{"formula": "Cu2HfP2", "sg": "#164", "case": "2 GPa", "xc": "DFT-HSE06", "average DOS within approximately ±0.2 eV of the Fermi level [states/eV per atom]": 0.076}
{"formula": "TaNb3", "sg": "P2/m", "case": "on the lattice of TaMo3", "xc": "DFT-r2SCAN", "e-ph coupling constant": 1.164, "electron mean free path λ (300 K) [nm]": 3.128}
{"formula": "Cd3HgS2Te2", "sg": "#160", "xc": "Stillinger-Weber (force field)", "remark": "without LO-TO splitting", "highest-frequency Γ mode without LO–TO splitting [cm⁻¹]": 349}
{"formula": "AlCuPtTi", "sg": "#216", "xc": "r²SCAN-L", "average DOS within approximately ±0.2 eV of the Fermi level [states/eV per atom]": 0.417, "average electron speed at the Fermi level [10⁵ m/s]": 2.659}
{"formula": "Cu2Si2Y", "sg": "#139", "xc": "DFT-r2SCAN", "average DOS within approximately ±0.2 eV of the Fermi level [states/eV per atom]": 0.220, "G_VRH [GPa]": 79.39, "Hill-averaged Young's modulus [GPa]": 196.5, "C11 [GPa]": 225.2, "C12 [GPa]": 53.82, "C13 [GPa]": 87.29}
{"formula": "γ-CsI3Pb", "sg": "#62", "case": "uniaxial strain ∥ [100]: -1.6%", "xc": "DFT-HSE06", "remark": "without LO-TO splitting", "highest-frequency Γ mode without LO–TO splitting [cm⁻¹]": 115}
{"formula": "SrV2O6", "sg": "C2/m", "xc": "DFT-PBEsol", "static dielectric constant": 11.4}
{"formula": "SSe3Ti2", "sg": "#12", "xc": "rVV10", "density [g/cm^3]": 4.619, "nearest-neighbor distance averaged over all atoms [Å]": 2.517, "unit cell dimension a [Å]": 13.49, "unit-cell parameter b [Å]": 3.540, "unit cell dimension c [Å]": 12.27, "lattice parameter β (conventional cell) [°]": 116.4}
{"formula": "Cu3PS4", "sg": "#215", "case": "at the lattice parameters of Cu3PSe4", "xc": "DFT-HSE06", "remark": "doubtful", "computed band gap [eV]": 1.14}
{"formula": "Ba2CaSrTe4", "sg": "#139", "xc": "DFT-PBEsol", "static dielectric constant": 15.7}
{"formula": "AlCuMg", "sg": "#74", "case": "20 GPa", "xc": "DFT-HSE06", "remark": "without LO-TO splitting", "highest-frequency Γ mode without LO–TO splitting [cm⁻¹]": 552}
{"formula": "AlB2-type B2Zr", "sg": "#191", "xc": "DFT-PBEsol", "average DOS within approximately ±0.4 eV of the Fermi level [states/eV per atom]": 0.110, "G_VRH [GPa]": 243.0, "Hill-averaged Young's modulus [GPa]": 551.1, "C11 [GPa]": 586.9, "C12 [GPa]": 57.03, "C13 [GPa]": 129.2, "experiment": "shear modulus 231.7 GPa (single crystal, 300 K, rectangular parallelepiped resonance), Young's modulus 450 GPa (ceramic), C11 567.8 GPa (single crystal, 300 K), C12 57 GPa (hexagonal), C13 121 GPa (hexagonal)"}
{"formula": "Al3CuRu2", "sg": "#123", "xc": "OFR2", "computed band gap [eV]": 0.00}
{"formula": "SiTe2", "sg": "I-42d", "xc": "r²SCANh", "computed minimum direct band gap [eV]": 2.277}
{"formula": "Ag2CdSiTe4", "sg": "#121", "xc": "DFT-r2SCAN", "G_VRH [GPa]": 14.72, "Hill-averaged Young's modulus [GPa]": 39.79, "C11 [GPa]": 57.67, "C12 [GPa]": 38.74, "C13 [GPa]": 38.48}
{"formula": "Au4CaPd2", "sg": "#139", "xc": "WC", "remark": "doubtful: it includes the strain energy of another functional's geometry", "formation enthalpy [eV/atom]": -0.42}
{"formula": "In2HfN2", "sg": "R-3m", "xc": "HSE06+D3(BJ)", "average volume per atom [Å^3/atom]": 16.1}
{"formula": "CuFSrTe", "sg": "#129", "case": "uniaxial strain ∥ [100]: +2.4%", "xc": "r²SCANh", "computed band gap [eV]": 2.31}
{"formula": "AlN3W", "sg": "#11", "xc": "DFT-PBEsol", "G_VRH [GPa]": 36.86, "Hill-averaged Young's modulus [GPa]": 90.46, "Poisson's ratio (Voigt–Reuss–Hill average)": 0.227, "polycrystalline P-wave velocity [km s⁻¹]": 3.995, "polycrystalline transverse sound velocity [km s⁻¹]": 2.373}
{"formula": "Cd4HgTe5", "sg": "#160", "case": "[11-20], [0001] shear strain component = +1.5%", "xc": "DFT-r2SCAN", "E_strained − E_unstrained [meV/atom]": 0.301, "shear stress τ [GPa]": 0.182}
{"formula": "MgCu2SnTe3Se", "sg": "Cm", "xc": "PET-OMat-S (machine-learned potential)", "incompressibility [GPa]": 45}
{"formula": "Pt5InAl4", "sg": "P4/mmm", "xc": "TM", "average volume per atom [Å^3/atom]": 14.9}
{"formula": "InN4Sc3", "sg": "#47", "case": "(010) biaxial strain, ε = +2.4%", "xc": "DFT-r2SCAN", "remark": "without LO-TO splitting", "highest-frequency Γ mode without LO–TO splitting [cm⁻¹]": 575}
{"formula": "CNTiV", "sg": "#160", "case": "2.5 GPa", "xc": "DFT-r2SCAN", "remark": "without LO-TO splitting", "highest-frequency Γ mode without LO–TO splitting [cm⁻¹]": 724}
{"formula": "GaLiSSe", "sg": "#24", "xc": "DFT-HSE06", "computed band gap [eV]": 3.66}
{"formula": "wurtzite MgSe", "case": "under biaxial strain of +1.5% in the (11-20) plane, other dimensions fixed", "xc": "M06-2X", "computed minimum direct band gap [eV]": 5.634, "experiment": "unstrained MgSe (zinc blende, F-43m): band gap 4.05 eV (300 K)"}
{"formula": "AlAsGaSb", "sg": "#156", "case": "8 GPa", "xc": "DFT-r2SCAN", "unit cell dimension a [Å]": 4.023, "unit cell dimension c [Å]": 6.660, "density [g/cm^3]": 5.218, "nearest-neighbor distance averaged over all atoms [Å]": 2.433, "minimum first-shell coordination distance d_min of Al [Å]": 2.426, "distance from Al to its farthest first-shell neighbor [Å]": 2.589}
{"formula": "MgS3Zn2", "sg": "#157", "xc": "DFT-r2SCAN", "average volume per atom [Å^3/atom]": 20.6}
{"formula": "MoO7SW3", "sg": "#6", "xc": "PET-OMAD-S+D3(BJ) (machine-learned potential)", "average volume per atom [Å^3/atom]": 12.0}
{"formula": "Ba2GeSe4", "sg": "#11", "xc": "PET-OMAD-S (machine-learned potential)", "average volume per atom [Å^3/atom]": 30.1, "experiment": "volume 30.72 Å³/atom (diffraction)"}
{"formula": "N4Sr2TiZr", "sg": "#99", "xc": "DFT-PBEsol", "average volume per atom [Å^3/atom]": 15.4}
{"formula": "AsCuZn", "sg": "#186", "case": "under biaxial strain of +2.4% in the (11-20) plane, other dimensions fixed", "xc": "DFT-r2SCAN", "nearest-neighbor distance averaged over all atoms [Å]": 2.452, "minimum first-shell coordination distance d_min of As [Å]": 2.441, "distance from As to its farthest first-shell neighbor [Å]": 2.756}